Benchmark for Ba2Zn2ClF7 (P21/m)

Volume
- expt.: 15.92 Å³/atom (diffraction)
- calculated, r2SCAN meta-GGA: 15.81 Å³/atom
- calculated, HSE06 hybrid DFT: 16.12 Å³/atom